Computed values

crystal  space group  system  theory  remark  result  measured
ZnWF6  #148  -  MACE-MPA-0 (machine-learned potential)  -  volume 14.8 Å³ per atom  -
ordered In0.4Ga0.4Al0.2P  #119  -  DFT-PBEsol  -  energy of formation -0.34 eV per atom  -
Mg2Sc6FeCo3  #107  -  PET-OMat-S (machine-learned potential)  -  energy of formation -0.24 eV per atom  -
IrSiSe  #14  -  DFT (LDA)  doubtful: it includes the strain energy of another functional's geometry  energy of formation -0.58 eV per atom  -
ordered Cd0.2Zn0.8Se0.8Te0.2  #160  -  SevenNet-l3i5 (machine-learned potential)  -  volume 25.9 Å³ per atom  -
barium aluminate  #5  ε_[001] = -3.6%, uniaxial  SCAN+rVV10  -  volume 14.6 Å³ per atom  unstrained BaAl2O4 (P6322): volume = 14.88 Å³/atom (diffraction)
MgSeO  P213  -  DFT-PBEsol  -  energy of formation -1.35 eV per atom  -
Mg2Cd2Zn2SO5  C2  -  DFT-PBEsol  -  transverse speed of sound in a polycrystal 2.366 km/s; elastic Debye temperature 326.6 K  -
Ta3W3Li4  #38  -  HISS  -  computed band gap 0.00 eV  -
CaSc2ZrO6  #148  -  HISS  -  computed band gap 6.78 eV  -
In2Ga4AsP3Sb2  #5  -  LMBJ  doubtful  hole mass (harmonic mean over directions) 0.178 m_e  -
ordered Sr0.75Ca0.25Te  #65  -  PBEsol+D3(BJ)  -  energy of formation -1.83 eV per atom  -
AgNi2AlO4  I-42m  -  PBEsol+U  -  largest spin moment on one atom 1.634 μB  -
zinc silicon arsenide  #160  at p = 6 GPa  hybrid DFT (HSE06)  -  computed band gap 0.00 eV  ZnSiAs2 (chalcopyrite, I-42d) at ambient pressure: band gap = 1.74 eV (298 K, pseudodirect)
VTaP2  #26  -  DFT (r2SCAN)  -  resistivity at 300 K 70.7 μΩ cm  -
Ba2GaNbO6  #225  -  r²SCAN+D3(BJ)-ATM  without LO-TO splitting  top optical phonon 776 cm⁻¹  -
BaZnTiSe4  #125  -  DFT (r2SCAN)  -  lattice constant a 8.288 Å; lattice constant c 6.082 Å; density 4.503 g/cm³; mean distance to the nearest neighbour 2.555 Å  -
ordered Mg0.25Hg0.75Se0.25Te0.5S0.25  #6  -  HISS  -  mean electron mass 0.07 electron masses  -
YMn2Zn  #160  -  AM05  -  density of states within about 0.2 eV of the Fermi level 0.830 states/eV per atom; mean Fermi velocity 2.427 10⁵ m/s; largest spin moment on one atom 0.067 μB  -
ScMnAsO  P4/nmm  +1% biaxial strain in the (001) plane  rVV10  -  net moment 0.40 μB per atom  -
Sr2AlBiO6  #87  -  hybrid DFT (HSE06)  -  computed band gap 2.48 eV  -
NbTi2SiC4  #156  -  hybrid DFT (HSE06)  -  computed band gap 0.00 eV  -
Ac2O3  P-3m1  -  r²SCAN+rVV10  -  volume 18.1 Å³ per atom  volume = 18.16 Å³/atom (diffraction)
SbAsP6  #146  -  DFT-PBEsol  doubtful  mean electronic relative permittivity 28.21; long-wavelength refractive index (mean over directions) 5.312  -
KInSi  P-6m2  -  DFT-PBEsol  -  lowest optical phonon at the zone centre (negative if imaginary) 75.48 cm⁻¹  -
Mo2GeN  P63/mmc  -  HSE03+SOC  -  volume 12.5 Å³ per atom  -
Nb3Al5As  #5  -  DFT-PBEsol  without LO-TO splitting  top optical phonon 359 cm⁻¹  -
BeAgVO4  #82  -  r²SCAN+D3(BJ)  -  mean electron mass 1.96 electron masses  -
layered hexagonal MgMoN2  -  -  DFT-PBEsol  without LO-TO splitting  top optical phonon 781 cm⁻¹  -
MnCo2Al3  #123  -  SOGGA  -  density of states within about 0.2 eV of the Fermi level 0.503 states/eV per atom; spin polarisation near the Fermi level -18.94 %; largest spin moment on one atom 1.951 μB  -
hexagonal diamond silicon  #194  (11-20)-plane biaxial strain: -1%  SCC-DFTB (tight binding)  -  lowest optical phonon at the zone centre (negative if imaginary) 121.9 cm⁻¹  -
Mg2Ge2PBi3  C2  +6.75% shear strain between [001] and [010]  SOGGA  doubtful: differences from other cells or methods may come from unequal k-meshes, smearings or other settings  lowest optical phonon at the zone centre (negative if imaginary) 35.17 cm⁻¹  -